Calculations on EuSe (Pm-3m) with r²SCAN+rVV10 yield a mean atomic volume of 25 Å³ per atom. In the lab, EuSe (Fm-3m) shows a volume of 29.66 Å³/atom (diffraction).

Calculations on MoMg3Li5O8F (P1) with r2SCAN yield a mean atomic volume of 9 Å³ per atom.

With r²SCAN+U, we obtain for NiMn(BO3)2 (R-3) a mean atomic volume of 9 Å³ per atom.

Calculations on cadmium telluride (CdTe) with r²SCAN+rVV10 yield a mean atomic volume of 35 Å³ per atom. As measured, it has a volume of 34.01 Å³/atom (diffraction).

With PBE, we obtain for Ca2LaCu (Pnma) a mean atomic volume of 32 Å³ per atom.

With r²SCAN+rVV10, we obtain for MoTa3CN3 (Imm2) a mean atomic volume of 11 Å³ per atom.

With r2SCAN, we obtain for potassium triselenide (K2Se3) (Pnma) a mean atomic volume of 31 Å³ per atom. Measurements on K2Se3 (Cmc21) find a volume of 30.89 Å³/atom (diffraction).

Calculations on Hg2ReO5H (P-1) with r²SCAN+rVV10 yield a mean atomic volume of 16 Å³ per atom.

Calculations on Hg2KCl3 (P4/nmm) with r²SCAN+rVV10 yield a mean atomic volume of 27 Å³ per atom.

With HSEsol, we obtain for Pd5K10Cl24 (P4mm) a mean atomic volume of 27 Å³ per atom.

Calculations on Ru2Mg13Gd3Li2 (P4/mmm) with r2SCAN yield a mean atomic volume of 22 Å³ per atom.

Calculations on Pd3Te4 (R-3m) with r²SCAN+rVV10 yield a mean atomic volume of 23 Å³ per atom.

Calculations on ZrCuKTe3 (Cmcm) with PBE yield a mean atomic volume of 30 Å³ per atom.

Calculations on Cs2TaSbTe2 (Cmcm) with PBE yield a mean atomic volume of 53 Å³ per atom.

Calculations on ZnK2Se2 (Ibam) with r²SCAN+rVV10 yield a mean atomic volume of 29 Å³ per atom.

Calculations on ScYCe2O6 (P21/c) with r2SCAN yield a mean atomic volume of 14 Å³ per atom.

Calculations on Eu3GeS4Br2 (P31m) with r²SCAN+rVV10 yield a mean atomic volume of 29 Å³ per atom.

Calculations on 1T-NbTe2 (P-3m1) with r²SCAN+rVV10 yield a mean atomic volume of 27 Å³ per atom. Experimentally, NbTe2 (C2/m) has a volume of 26.20 Å³/atom (diffraction).

With r²SCAN+rVV10, we obtain for VFe2Br6 (C2/m) a mean atomic volume of 25 Å³ per atom.

Calculations on SnLi2SiS4 (I-42m) with r²SCAN+rVV10 yield a mean atomic volume of 20 Å³ per atom.

Calculations on Ti5V2B12 (Immm) with r2SCAN yield a mean atomic volume of 9 Å³ per atom.

With PBE, we obtain for AlZnCsF6 (Imma) a mean atomic volume of 15 Å³ per atom.

Calculations on MnMgK2F6 (P4/mmm) with r²SCAN+U yield a mean atomic volume of 14 Å³ per atom.

Calculations on HgLi2O2 (Pmm2) with r2SCAN yield a mean atomic volume of 13 Å³ per atom.